DFT results

compound  symmetry  method  formation energy [eV per atom]  experimental value
Ge5Te3SeS  #160  r²SCAN+rVV10  -0.08  -
CrTiTaO6  #102  r2SCAN  -3.00  -
TlY2Te4  R-3m  vdW-DF-cx  -1.03  -
AgGaSn2P4  #82  r2SCAN  -0.14  -
Ni2Pd5  #139  r2SCAN  0.01  -
Sc8OsIr7  #221  r2SCAN  -1.05  -
BaN2  #60  r2SCAN  -0.57  BaN2 (C2/c): formation enthalpy -41 kcal/mol (298 K)
Cu4GeO4  #137  r²SCAN+U  -0.88  -
Li2ZnGeSe4  #82  PBEsol  -0.76  -
Rb2TiMo3O12  C2  r2SCAN  -2.37  -
Nb7V2O10  #123  r²SCAN+U  -2.33  -
L12 Fe3Pt  Pm-3m  r2SCAN  -0.15  -
SrCdSn2O6  #2  HSE06  -1.84  -
Cs2K2Se  #166  r2SCAN  -0.72  -
orthorhombic perovskite LaCrO3  -  r2SCAN  -3.19  formation enthalpy -1536 kJ/mol (298.15 K, from solid-state cell emf measured at 875-1175 K)
MgTa3B8  #191  r2SCAN  -0.63  -
Sr3LaAgMn2O9  #143  r²SCAN+U  -2.60  -
Ga3S4  #164  r2SCAN  -0.64  -
orthorhombic Li3CrF6  -  r²SCAN+U  -3.15  -
PdCdAs  #139  r2SCAN  -0.32  -
AgScP2S6  #163  HSE06+D3  -0.79  -
BaS8  #5  r2SCAN  -0.53  -
PdPt2Be6  C222  r2SCAN  -0.56  -
Sm3RhO7  #63  r2SCAN  -2.82  -
NF3  #160  r²SCAN+rVV10  -0.57  -
Ra2ZrSi2O8  #147  r2SCAN  -3.26  -
TlAgZn2As2Se4S2  #23  r2SCAN  -0.45  -
OsGa2  #70  HSEsol  -0.31  -
AgMnO4  I41/a  r2SCAN  -0.96  -
Hf2Ta2O9  #28  r2SCAN  -3.39  -
Si7Se12S2  Ibam  HSE06  -0.57  -
Cu2Be11Te12  #156  r2SCAN  -0.36  -